At the HSE06@PBE level, the (110) facet of zinc-blende ZnS (5.8 Å slab) shows a calculated band gap of 3.5 eV. Experimentally, bulk ZnS (β, F-43m) has a band gap of 3.66 eV.
According to DFT-LDA, a (0001) film of Co (about 12 Å thick, with Ir for the outermost Co) has a calculated band gap of 0.0 eV.
At the HSE level, a 2D sheet of graphite (carbon) (P6₃/mmc, no. 194) (2 monolayers) shows a calculated band gap of 0.0 eV. Experimentally, C (P63/mmc) has a band gap of 0.0 eV (film, 1 layer, electrical transport in field-effect transistors).
According to HSE06@PBE, the (11-20) facet of ordered In₀.₅Al₀.₅Sb (P3m1, no. 156) (8.9 Å slab) has a calculated band gap of 1.5 eV.
At the HSE06@PBE level, In2SeS (R3m) shows a calculated band gap of 1.1 eV.
At the HSE06@PBE level, the (001) facet of ordered Ge₀.₂₅Si₀.₇₅ (C2/m, no. 12) (H-capped slab of thickness 6.7 Å) shows a calculated band gap of 2.4 eV.
According to HSE, a 2D sheet of rhombohedral boron nitride (2 monolayers) has a calculated band gap of 5.7 eV. As measured, BN (R3m) has an optical gap of 6.15 eV (film, 1 layer, 4 K, deep-UV reflectance contrast).
According to r²SCAN, C₅HfNbTa₂Zr (Imm2, no. 44) has a calculated band gap of 0.0 eV.
At the DFT-LDA level, the (100) facet of ordered Cd₀.₆Hg₀.₄Se (I-4m2, no. 119) (6.5 Å slab) shows a calculated band gap of 1.2 eV.
According to GGA-PBEsol, Bi₂Ge₂Se₂Te₃ (Cm, no. 8) (remark: doubtful: the gap is so narrow that the bands may be crossed or inverted) has a calculated band gap of 0.1 eV.
At the GGA-PBEsol level, La₃O₆Y (Pm, no. 6) shows a calculated band gap of 3.7 eV.
According to HSE, a slab cut parallel to the (110) plane of indium arsenide (~13 Å thick) has a calculated band gap of 1.2 eV.